We ran HSE12s on Mg2PtPd3 [Cmmm] (+2.25% biaxial strain in the (001) plane) and found that its theoretical band gap is 0.00 eV.
We ran HSE03 on MoIr3 [P63/mmc] (+3% uniaxial deformation along [1-100]) and found that its theoretical band gap is 0.00 eV.
When Y3ScO6 [R-3] is calculated with DD-RSH-CAM, the theoretical band gap is 7.47 eV.
We ran HSE06 on Co2PdPtNi5 [P1] and found that its theoretical band gap is 0.00 eV.
When Ni5Cu [P-6m2] (under biaxial strain of -1.5% in the (0001) plane) is calculated with r2SCAN, the theoretical band gap is 0.00 eV.
We ran rMS-RPBEl on Zr2IrRu3 [R-3m] (under biaxial strain of +0.75% in the (0001) plane) and found that its theoretical band gap is 0.00 eV.
When β-tin(II) sulfide [Cmcm] (under biaxial strain of +2% in the (001) plane) is calculated with GW (G0W0@r²SCAN), the theoretical band gap is 0.81 eV. When unstrained SnS (orthorhombic, Pnma) is measured, the band gap is 1.07 eV (ceramic).
We ran HSE06 on LaPtSbO6 [P-31c] and found that its theoretical band gap is 4.24 eV.
When RuPd2Si4 [R-3m] is calculated with HSE06, the theoretical band gap is 0.00 eV.
When U2RuGa8 [P4/mmm] (+1.6% uniaxial deformation along [001]) is calculated with LDA (remark: not the ground state), the theoretical band gap is 0.00 eV.
We ran sX-LDA on Sc4GeTe3 [Pm-3m] and found that its theoretical band gap is 0.00 eV.
When CaAl2Te4 [I422] (+2% biaxial strain in the (110) plane) is calculated with MS2, the theoretical band gap is 1.72 eV.
We ran M06 on sodium tetraselenophosphate [Pmn21] and found that its theoretical band gap is 3.59 eV.
When TiSnS2Se2 [C2/m] (under biaxial strain of +0.8% in the (100) plane) is calculated with HSE06, the theoretical band gap is 0.00 eV.
When Zr3Rh [Pm-3n] is calculated with HSEsol, the theoretical band gap is 0.00 eV. Experiment gives Zr3Rh (phase not stated) a band gap of 0 eV (a metal, no gap).
We ran GW (G0W0@PBE) on MgZn3O4 [Pm] (+1.5% uniaxial strain along [001]) and found that its theoretical band gap is 2.56 eV. When Mg0.25Zn0.75O (alloy, wurtzite, P63mc) is measured, the band gap is 3.8 eV (film, 300 K, optical absorption).
When Sc3UCo6Ge2 [P3m1] (under biaxial strain of +2% in the (0001) plane) is calculated with HSE06, the theoretical band gap is 0.00 eV.
We ran HSE06 on ScTiIr2 [P4/mmm] and found that its theoretical band gap is 0.00 eV.
We ran HSE06+D3(BJ) on InGaSe2Te [Cm] and found that its theoretical band gap is 0.00 eV.
When hexagonal gallium(III) phosphide (shear strain of +1.12% between the [1-100] and [11-20] directions) is calculated with HSE06, the theoretical band gap is 2.12 eV. When GaP (wurtzite, P63mc) is measured, the band gap is 2.13 eV (nanostructure, 4 K).
When ZrSeS [P-4m2] is calculated with SCAN0, the theoretical band gap is 1.59 eV. Experiment gives ZrSeS (P-3m1) a band gap of 1.46 eV (single crystal, n-type, approximate).
When Zr4SeS5Te2 [P1] is calculated with r²SCAN+D3(BJ) (remark: doubtful: the gap is so narrow that the bands may be crossed or inverted), the theoretical band gap is 0.12 eV.
When IrCu3Al3 [R3m] is calculated with HSE06, the theoretical band gap is 0.00 eV.
We ran HSE06 on YPt2Sn [P63/mmc] and found that its theoretical band gap is 0.00 eV.